With HSE, we obtain for W2Se3S in Cm, No. 8 a calculated bandgap of 1.36 eV.
Calculations on the Zr3Te2S (10-10) surface in R32, No. 155 (film 7.4 angstroms in thickness) with HSE03 (remark: doubtful: the step to a band edge, which was taken from another method's bands, may not hold here) yield a CBM depth below vacuum of 3.49 eV.
With r2SCAN+rVV10, we obtain for the AuCu4 (10-11) surface in R-3m, No. 166 (film 9.2 angstroms in thickness) (remark: doubtful: it includes the strain energy of another functional's geometry) a surface energy σ of 1.49 J/m2. Measurements on Cu0.8Au0.2 (alloy) find a mean surface energy of 1.16 J/m² (1123 K).
Calculations on Mn substituting for Ga in a sheet of NiGa2S4 (1 in 8) with GGA-PBE (remark: not the ground state) yield a total magnetization of the cell of 12 Bohr magnetons and a largest local magnetic moment (spin contribution) of 4.029 Bohr magnetons.
Calculations on a neutral O vacancy in rock-salt ZnO in Fm-3m (32-atom cell) with GGA-PBE yield a calculated largest gap near EF of 1.201 eV and a calculated ε(lowest unoccupied) − ε(highest occupied) of 1.201 eV. When undoped ZnO (P63mc) is measured, the band gap is 3.3 eV (298 K).
Calculations on ferroselite (FeSe2) with GGA-PBEsol yield a lattice constant a of 4.721 Å, a b-axis length of 5.687 Å and a c-axis length of 3.545 Å. Measurements on it find a = 4.801, b = 5.787, c = 3.586 Å (single crystal, on the paper's own axes).
Calculations on the Hf2CN (1 1 0) surface in P4/mmm, No. 123 (film 6.8 angstroms in thickness) with GGA-PBEsol yield a mean NN distance of 2.221 Å, an extent of the slab's atomic coordinates along the surface normal of 4.690 Å and a minimum atomic pair distance r_min of 2.155 Å.
Calculations on the (010) surface of WP2 in Cmc21 (22.2 Å film) with MACE-MPA-0 (machine-learned potential) yield a surface energy σ of 1.20 J/m2.
Calculations on a sheet of BiBr3 in C2/m (1 layer) with PBE+D3(BJ) yield a cleaving energy of 0.18 J/m2.
With MACE-MPA-0 (machine-learned potential), we obtain for Si4GeC3 in P-43m a mixing enthalpy with respect to F-43m SiGe and F-43m SiC of 354.6 meV per atom.
Calculations on the (001) surface of alpha-MnS in Fm-3m (5.1 Å film) with GGA-PBE (remark: not the ground state) yield a surface energy σ of 0.27 J/m2.
With GGA-PBEsol, we obtain for CdZnTe2 in I-42d a mean atomic volume of 30.6 A^3/atom.
With LDA, we obtain for the HfPtGe2 (1 0 0) surface in Pmn2_1, No. 31 (film 7.7 angstroms in thickness) a calculated bandgap of 0.00 eV.
Calculations on Mg3NP in Pnma with PET-OMAD-S (machine-learned potential) yield a lowest zone-center optical phonon frequency (negative if imaginary) of 53.34 cm⁻¹.
With mBJ, we obtain for Pb4SnS5 in Immm, No. 71 a calculated largest gap near EF of 0.784 eV and a calculated ε(lowest unoccupied) − ε(highest occupied) of 0.784 eV. As measured, Pb0.8Sn0.2S (alloy, Pnma) has a band gap of 1.22 eV (295 K, diffuse reflectance).
With HSE06@PBE, we obtain for the Ga3AlP2As2 (0 1 0) surface in Cm, No. 8 (film 7.9 angstroms in thickness) an ionisation energy of 5.65 eV.